Simulation summary

With DFT (PBEsol), we obtain for Mo3Se2S2 (C2/m) an E_f of -0.6 eV atom⁻¹.
Calculations on chalcopyrite CdSiAs2 with AM05 yield an E_f of -0.1 eV atom⁻¹. In experiments on it, the formation enthalpy is -74.5 kJ/mol, or -0.193 eV/atom.
Calculations on Ba4SrCaN2Bi2 (Cmmm) with WC (remark: doubtful: it includes the strain energy of another functional's geometry) yield an E_f of -0.9 eV atom⁻¹.
With RPA@r2SCAN, we obtain for NbPt2Al (Fm-3m) an E_f of -0.6 eV atom⁻¹.
Calculations on ordered Ba0.5Ca0.5Ta0.5Nb0.5O3 (F-43m) with DFT (PBEsol) yield an E_f of -2.9 eV atom⁻¹.
Calculations on Hg2Zn4S3Se3 (P3m1) with MACE-MPA-0+D3(BJ) (machine-learned potential) yield an E_f of -0.6 eV atom⁻¹.
With SevenNet-l3i5 (machine-learned potential), we obtain for ZrPtSi (P-62m) an E_f of -1.1 eV atom⁻¹.
With PET-OMat-S (machine-learned potential), we obtain for Fe5In (P4/mmm) an E_f of 0.1 eV atom⁻¹.
Calculations on MnNi2P (P4/mmm) with DFT (PBEsol) (remark: doubtful: it relaxed to a cell whose proportions differ from the given one's by over 8%) yield an E_f of -0.4 eV atom⁻¹.
Calculations on ordered Sn0.75Ge0.25Te (P2/c) with WC (remark: doubtful: it includes the strain energy of another functional's geometry) yield an E_f of -0.3 eV atom⁻¹.
Calculations on PdIn (P6/mmm) with DFT (r2SCAN) yield an E_f of -0.6 eV atom⁻¹. In experiments on PdIn (Pm-3m), the formation enthalpy is -122.8 kJ/mol (powder, 320 K, liquid-tin solution calorimetry).
Calculations on YScGa2O6 (P-3) with DFT (PBEsol) yield an E_f of -2.8 eV atom⁻¹.
With SevenNet-0 (machine-learned potential), we obtain for AgHgF5 (Immm) (remark: doubtful: it relaxed to a cell whose proportions differ from the given one's by over 8%) an E_f of -1.1 eV atom⁻¹.
Calculations on Zr3GeP (Cmcm) with hybrid DFT (HSE06) yield an E_f of -1.1 eV atom⁻¹.
Calculations on ordered Hf0.5Ti0.5Zn2Al3 (I-42m) with DFT (r2SCAN) yield an E_f of -0.1 eV atom⁻¹.
With SG4, we obtain for ordered SrAl0.5Ga0.5SnH (P3m1) (remark: doubtful: it includes the strain energy of another functional's geometry) an E_f of -0.5 eV atom⁻¹.